formula & space group & system & method & theoretical E$_{gap}$ [eV] & experiment \\
\hline
CdPbAsP & P-4 & 2 + 2 superlattice & LAK & 0.00 & - \\
HfZrZnN & Amm2, orthorhombic & m/n superlattice, m = 1, n = 1 & DFT (PBEsol) & 0.00 & - \\
KNaNbCl$_2$Br$_4$ & Cm, monoclinic & m/n superlattice, m = 1, n = 1 & MVS & 0.00 & - \\
wolframite-type MnMoO$_4$ & P2/c, monoclinic & - & AK13 & 0.66 & - \\
BaSrAu2Si2 & P-6m2 & 4 + 4 superlattice & MS-PBEl & 0.00 & - \\
Cd3MgSe2S2 & R3m & 4 + 4 superlattice & hybrid DFT (HSE06) & 1.72 & - \\
Ni$_2$B & P6$_3$/mmc, hexagonal & - & HSEsol & 0.00 & Ni2B (I4/mcm): band gap 0 eV (metallic, no gap) \\
LaBrClI & P$\bar{1}$, triclinic & m/n superlattice, m = 2, n = 2 & DFT (r2SCAN) & 3.00 & - \\
Zr$_4$RhFe & I422, tetragonal & - & DFT (PBEsol) & 0.00 & - \\
Si$_2$Ge$_2$N$_4$SO & Cm, monoclinic & m/n superlattice, m = 1, n = 1 & DD-r2SCANH & 5.67 & - \\
SnGeO$_4$ & Cmmm, orthorhombic & - & hybrid DFT (HSE06) & 2.93 & - \\
La2VWN4 & Pmmm & 3 + 3 superlattice & HISS & 0.00 & - \\
TaW$_3$ & Immm, orthorhombic & - & v2-sregTM & 0.00 & - \\
Sc$_4$Mn$_2$Fe$_2$Si$_3$Ge & Pm, monoclinic & m/n superlattice, m = 2, n = 2 & r2SCAN+rVV10 & 0.00 & - \\
In3P2As & I-4m2 & - & DFT (r2SCAN) & 0.69 & - \\
Pt$_3$Cu$_2$ & R$\bar{3}$m, rhombohedral & - & DFT (r2SCAN) & 0.00 & - \\
Y$_4$PdAuPb$_2$ & Pm, monoclinic & m/n superlattice, m = 1, n = 1 & SCAN & 0.00 & - \\
Mg2Cd2CoCu3 & P4mm & 1 + 1 superlattice & DFT (LDA) & 0.00 & - \\
Rb$_2$K$_2$AgAuP$_2$ & C2, monoclinic & m/n superlattice, m = 1, n = 1 & hybrid DFT (HSE06) & 1.70 & - \\
Hf$_4$ZrTiN$_2$ & Cmmm, orthorhombic & m/n superlattice, m = 2, n = 2 & hybrid DFT (HSE06) & 0.00 & - \\
HfTiBr$_6$ & P$\bar{3}$1m, trigonal & - & DFT (LDA) & 0.00 & - \\
Ta$_2$RhCu$_5$ & Amm2, orthorhombic & - & DFT (PBEsol) & 0.00 & - \\
ScInO$_3$ & R3c, rhombohedral & - & hybrid DFT (HSE06) & 4.46 & - \\
orthorhombic NiGe & - & - & hybrid DFT (HSE06) & 0.00 & - \\
columbite-type SnO$_2$ & - & - & r2SCANh & 2.93 & SnO2 (Pbcn): band gap 3.74 eV (film, optical transmission) \\
HfZrNb$_4$N$_2$ & P2$_1$/m, monoclinic & m/n superlattice, m = 2, n = 2 & DFT (r2SCAN) & 0.00 & - \\
BaSrCuO$_3$ & Pmmm, orthorhombic & m/n superlattice, m = 1, n = 1 & DFT (r2SCAN) & 0.00 & - \\
Zr2CN & P4/mmm & 1 + 1 superlattice & DFT (r2SCAN) & 0.00 & - \\
CuAu-ordered CuInS$_2$ & P$\bar{4}$m2, tetragonal & - & MS2 & 0.17 & CuInS2 (I-42d): band gap 1.5 eV (optical absorption and thermoreflectance) \\
Mn$_2$Co$_4$SiGe & P4/mmm, tetragonal & m/n superlattice, m = 1, n = 1 & DFT (r2SCAN) & 0.00 & - \\
IrRhGe$_2$ & Pmc2$_1$, orthorhombic & m/n superlattice, m = 1, n = 1 & r2SCAN+SOC & 0.00 & - \\
In$_2$BrCl & Pmmn, orthorhombic & m/n superlattice, m = 4, n = 4 & GW (G0W0@r2SCAN) & 2.06 & - \\